SCAN run on α-Sn (Fd-3m) (remark: without LO-TO splitting) finished: highest optical phonon frequency at Γ = 183 1/cm [experiment: Sn (diamond cubic (alpha-Sn), Fd-3m): highest zone-centre phonon = 198 cm⁻¹ (film, 300 K, Raman spectroscopy)]
PET-OMat-S (machine-learned potential) run on MnFe4Pd2Ni3 (P4mm) finished: E_f = -0.04 eV per atom
PBEsol run on monoclinic TaIrS4 (P2/m) finished: average DOS within approximately ±0.2 eV of the Fermi level = 0.250 states/eV per atom
LDA run on tetragonal CePd2Ge2 (I4/mmm), at 8 GPa finished: average DOS within approximately ±0.2 eV of the Fermi level = 1.308 states/eV per atom